First-principles data

trigonal AlGa3In2P6 (P3m1) | SevenNet-0 (machine-learned potential) | K0 68 GPa
orthorhombic Zr3HfO8 (Amm2), +3% (001) biaxial strain | PET-MAD-S 1.6 (machine-learned potential) | mean atomic volume 11.8 Å³ per atom
monoclinic VNb2TaO10 (Pm) | HSEsol | computed minimum direct energy gap 3.210 eV
4H-SiC, +2.4% strain applied along the [1-100] axis | PBE (remark: without LO-TO splitting) | maximum zone-center phonon frequency (no LO-TO splitting) 886 cm⁻¹ [expt.: unstrained SiC (3-layer polytype, F-43m): highest zone-centre phonon 795 cm⁻¹ (Raman)]
rhombohedral Nb6TaN7 (R-3m) | r²SCAN+SOC (remark: doubtful: it includes the strain energy of another functional's geometry) | formation enthalpy -1.09 eV atom⁻¹
monoclinic Ni7Co2Mn3 (P2/m), +1.6% equibiaxial strain in (001), other strain components zero | PBEsol | mean distance to the closest neighbouring atom 2.469 Å | minimum first-shell distance around Mn 2.463 Å | first-shell Mn bond distance (max.) 2.529 Å
monoclinic Zn2CdMg3O6 (Pm) | vdW-DF-cx | formation enthalpy -2.08 eV atom⁻¹
cubic K (Im-3m) | r2SCAN | K0 3 GPa [expt.: bulk modulus 3.2 GPa (experimental value quoted from Kittel's table)]
HfS2, sheet | PBEsol | formation enthalpy -1.61 eV atom⁻¹
orthorhombic WTiO5 (Amm2) | MACE-MPA-0 (machine-learned potential) (remark: without LO-TO splitting) | maximum zone-center phonon frequency (no LO-TO splitting) 800 cm⁻¹
tetragonal MnCuNa4F8 (P4/mmm) | PBE+U | max. atomic spin moment ms 4.640 Bohr magnetons
rhombohedral VCoN2 (R-3m) | PBE | net magnetic moment μ 0.43 μB/atom
tetragonal Ge3Si (P-4m2) | GFN1-xTB (tight binding) | c44 42.89 GPa | Poisson's ratio νH in the Hill approximation 0.288 | empirically estimated Vickers hardness 5.411 GPa | polycrystalline longitudinal elastic wave velocity vl 5.286 km/s | isotropic aggregate VS 2.885 km/s | θD^el 333.4 K
B2 PtTi, at 9 GPa | MEAM (force field) (remark: without LO-TO splitting) | maximum zone-center phonon frequency (no LO-TO splitting) 282 cm⁻¹
Cd3SeTe2 (Imm2), -0.75% biaxial strain in the (010) plane | PBEsol | directionally averaged hole effective mass (harmonic mean) 0.133 m₀ | ΔE vs. the undeformed cell 0.883 meV per atom | average in-plane normal stress (+ tensile, − compressive) -0.524 GPa
Cd5S2Se2Te (I-4m2) | PET-OMat-S (machine-learned potential) | mean atomic volume 29.5 Å³ per atom
Na2PtH4 (I4/mmm), -3% biaxial strain in the (100) plane | GLLB-SC | computed band gap 5.19 eV
orthorhombic TaNbTi2Si4 (Pmmm), -0.8% (010) biaxial strain | WC (remark: doubtful: the k-mesh, or the interpolation on it, may be too coarse) | DOS within ~0.2 eV of EF 0.531 states/eV per atom
hexagonal W5TaN6 (P-6m2) | PET-OMat-S (machine-learned potential) | formation enthalpy -0.36 eV atom⁻¹
Zr2SiPb (Pmn21) | PBE+rVV10L | formation enthalpy -0.41 eV atom⁻¹
NbSe2, sheet | GFN1-xTB (tight binding) (remark: without LO-TO splitting) | maximum zone-center phonon frequency (no LO-TO splitting) 266 cm⁻¹
trigonal ScLaO3 (P3m1), at 4 GPa | PBEsol (remark: doubtful) | directionally averaged hole effective mass (harmonic mean) 2.069 m₀
In3GaSbAs3 (Pmm2), +2% biaxial strain in the (001) plane, other dimensions held | PBEsol | ΔE vs. the undeformed cell 7.910 meV per atom | average in-plane normal stress (+ tensile, − compressive) 2.182 GPa
NbTaSe2S2I4, sheet | PBE (remark: doubtful) | directionally averaged hole effective mass (harmonic mean) 1.472 m₀